Compound & Symmetry & experiment & Method & Result \\
\hline
trigonal TlGaSiF6 & No. 156 & - & DFT (r2SCAN) & electron eff. mass (ab plane) 2.4 m₀; electron mass parallel to the c-axis 1.3 m₀ \\
monoclinic Na4GeSe4·14H2O & No. 5 & - & r2SCAN+SOC & r2SCAN gap with SOC 2.70 eV \\
PbGa2O4 & Ama2 & - & DFT (r2SCAN) & mean atoms-in-molecules (AIM) basin volume for Pb 24.6 Å³; mean atoms-in-molecules (AIM) basin volume for Ga 9.1 Å³; mean atoms-in-molecules (AIM) basin volume for O 15.8 Å³ \\
RbZnBe3F9 & P-6c2 & - & DFT (r2SCAN) & G 23.6 GPa; E-modulus 61.7 GPa; transverse contraction ratio 0.31; crystal density 3.10 g cm⁻³; modulus of hydrostatic compression 53.2 GPa; universal anisotropy 0.01 \\
orthorhombic Mo3Cr2MnB4 & No. 38 & - & DFT (r2SCAN) & calculated bandgap energy 0.0 eV \\
monoclinic Nb2TeS3 & No. 6 & - & r2SCAN+rVV10 & hole effective mass mh* at 2° from [100] 2.4 m₀; effective mass of holes in the b direction 3.9 m₀; effective mass of holes at 2° to the ab-plane normal 23 m₀ \\
monoclinic KInS2 & No. 15 & volume 27.91 Å³/atom (diffraction) & r2SCAN+rVV10 & average volume per atom 28 A^3/atom \\
monoclinic C10H16ClN & No. 4 & - & hybrid DFT (HSE06) & calculated bandgap energy 5.4 eV \\